Within PET-OMat-S (machine-learned potential), ordered InSb0.2As0.8 (I-4m2, no. 119) (remark: without LO-TO splitting) is found to have a highest zone-center phonon of 206 cm⁻¹. Within SevenNet-0 (machine-learned potential), PtS (P4_2/mmc, no. 131) (-2% isotropic strain within the (001) plane) (remark: without LO-TO splitting) is found to have a highest zone-center phonon of 376 cm⁻¹. When unstrained SiO2 (P3221) is measured, the highest zone-centre phonon is 1157 cm⁻¹ (1.5 K, infrared reflectivity fit). alpha-quartz SiO2 (P3_121, no. 152) (+0.75% isotropic strain within the (0001) plane) was studied in Tersoff (force field) (remark: without LO-TO splitting), where its highest zone-center phonon equals 1224 cm⁻¹. ordered LiCl0.75Br0.25 (Cmmm, no. 65) (-3% strain along the [100] axis, no transverse cell relaxation) was studied in PET-OMAD-S (machine-learned potential) (remark: without LO-TO splitting), where its highest zone-center phonon equals 419 cm⁻¹.